## cubic perovskite KZnF3 [Pm-3m]
r2SCAN+D4 results
theoretical VBM–CBM gap: 4.59 eV

## In2GaAlO6 [Cm], uniaxial strain ∥ [100]: +1.2%
DFT (LDA) results
theoretical VBM–CBM gap: 1.15 eV

## Hf6S10TeSe, 2D form, +1% in-plane biaxial strain
hybrid DFT (HSE06) results
theoretical VBM–CBM gap: 1.52 eV

## CdZnIn4O8 [F-43m]
DFT-PBE results
theoretical VBM–CBM gap: 1.18 eV

## AgI [Fm-3m]
GW (G₀W₀@PBE) results
theoretical VBM–CBM gap: 1.54 eV
experiment: AgI (phase not stated): band gap = 2.8 eV (direct)

## Zn2Te3O8 [C2/c], +3% biaxial strain in the (001) plane, other dimensions held
LAK results
theoretical VBM–CBM gap: 3.93 eV
experiment: unstrained Zn2Te3O8 (C2/c): band gap = 3.75 eV (single crystal, optical absorption)

## ordered Hf0.75Zr0.25O2 [Amm2], uniaxial strain ∥ [100]: +0.8%
optB88-vdW results
theoretical VBM–CBM gap: 4.35 eV

## PbTiO3 [Amm2], lattice fixed to that of PbZrO3
GW (G₀W₀@PBE) results
theoretical VBM–CBM gap: 4.07 eV